Calculated properties

At the DFT-HSE06 level, Ga₃AlN₄ in No. 166 shows a computed min. direct gap of 3.025 eV. When Ga3AlN4 (alloy, P63mc) is measured, the band gap is 3.95 eV (film, 106 nm, 300 K, spectroscopic ellipsometry).
At the GW (G0W0 from PBEsol) level, Ga₃PAs₂ in No. 44 shows a computed min. direct gap of 1.750 eV.
According to DFT-PBEsol, cubic LaAlO3 in Pm-3m has a computed min. direct gap of 3.515 eV. Measurements on LaAlO3 (rhombohedral perovskite, R-3c) find a band gap of 5.5 eV (single crystal, 300 K, VUV optical absorption).
According to LDA (VWN), InSbSe₂Te in No. 160 (at the lattice parameters of BiSbSe₂Te) has a computed min. direct gap of 0.913 eV.
At the DFT-PBEsol level, SrCaTi₂O₆ in No. 99 shows a computed min. direct gap of 2.451 eV.
According to HSEsol, Sb₂TeSe in No. 156 (biaxially strained by +2% in the (0001) plane, cell otherwise fixed) (remark: doubtful: the step to a band edge, which was taken from another method's bands, may not hold here) has a computed min. direct gap of 0.236 eV.
At the HSEsol level, Ga₂InN₃ in No. 164 shows a computed min. direct gap of 1.447 eV.
At the HSE06@PBE level, magnesium hexafluorosilicate in No. 123 shows a computed min. direct gap of 4.528 eV.
According to DFT-PBEsol, GaAlBN₃ in No. 156 has a computed min. direct gap of 3.103 eV.
At the DFT-HSE06 level, 1T-hafnium diselenide in No. 164 shows a computed min. direct gap of 2.171 eV. Measurements on HfSe2 (P-3m1) find a smallest direct gap of 2.02 eV (1T, reflectivity).
At the DFT-PBEsol level, BaPbN₂C₂S₂Cl₂ in No. 6 (under uniaxial strain of -2.4% in the [010] direction) shows a computed min. direct gap of 2.930 eV.
According to DFT-r2SCAN, Mg3CdO4 in Pm-3m has a computed min. direct gap of 3.877 eV.
At the HSE06@PBE level, LaSi₂TaO₈ in No. 119 shows a computed min. direct gap of 5.123 eV.
According to HSE06@PBE, InGaN2 in Cm (-1.5% uniaxial strain along [100]) has a computed min. direct gap of 1.274 eV. In the lab, In0.5Ga0.5N (alloy, wurtzite, P63mc) shows a band gap of 1.75 eV (film, 295 K, optical absorption).
According to DFT-PBE, PbCO₄ in No. 109 (remark: doubtful: the gap is so narrow that the bands may be crossed or inverted) has a computed min. direct gap of 0.065 eV.
At the DFT-PBEsol level, Sc2O3 in P-3m1 shows a computed min. direct gap of 3.873 eV. Experimentally, Sc2O3 (Ia-3) has a band gap of 6.0 eV (approximate).
At the HSE06@PBE level, B6P in R-3m (-2% biaxial strain in the (10-10) plane) (remark: doubtful: the step to a band edge, which was taken from another method's bands, may not hold here) shows a computed min. direct gap of 3.397 eV.
According to r2SCAN+D3(BJ), WMo₃S₈ in No. 25 (biaxially strained by +2% in the (010) plane, cell otherwise fixed) has a computed min. direct gap of 1.323 eV.
According to revPBE+D3(BJ), tetragonal BiOCl in P4/nmm (at 6 GPa) has a computed min. direct gap of 3.050 eV. Measurements on BiOCl (P4/nmm) at ambient pressure find a smallest direct gap of 3.5 eV (298 K, optical absorption).
At the DFT-PBEsol level, an isolated sheet of zinc thiogallate shows a computed min. direct gap of 1.320 eV.
According to HSE06+D4, an isolated sheet of BiInTe₃ has a computed min. direct gap of 1.539 eV.
According to PBEsol0, SnSiO₄ in No. 216 has a computed min. direct gap of 5.433 eV.
At the GW (G0W0 from PBE) level, GaVS4 in Cmcm (+1.6% biaxial strain in the (001) plane) shows a computed min. direct gap of 1.279 eV.
According to DFT-HSE06, Cd₄Se₃Te in No. 156 ((0001) biaxial strain, ε = +1.2%) has a computed min. direct gap of 0.960 eV.
At the DFT-PBEsol level, HgCdO₂ in No. 160 (at the lattice parameters of HgZnO₂) (remark: doubtful: the gap is so narrow that the bands may be crossed or inverted) shows a computed min. direct gap of 0.031 eV.
According to r2SCAN+rVV10, InGaO₃ in No. 62 has a computed min. direct gap of 2.516 eV. Experiment gives InGaO3 (β-Ga2O3 type, C2/m) a band gap of 3.3 eV (approximate).
At the PBE0 level, InGa₃Se₄ in No. 156 shows a computed min. direct gap of 2.053 eV.
According to DFT-PBE, Cu2GaScO4 in P-3m1 (+3.6% shear strain between [11-20] and [0001]) has a computed min. direct gap of 1.535 eV.
According to DFT-PBEsol, an isolated sheet of tungsten ditelluride has a computed min. direct gap of 1.195 eV.
At the GW (G0W0 from PBE) level, Sc₂InN₃ in No. 164 shows a computed min. direct gap of 3.131 eV.
According to HSEsol, titanium orthosilicate in No. 5 ((001) biaxial strain, ε = +1.5%) has a computed min. direct gap of 5.356 eV.
At the DFT-PBEsol level, HfO2 in P42/nmc shows a computed min. direct gap of 4.676 eV. As measured, HfO2 (monoclinic, P21/c) has a smallest direct gap of 5.61 eV (powder, 300 K, diffuse reflectance).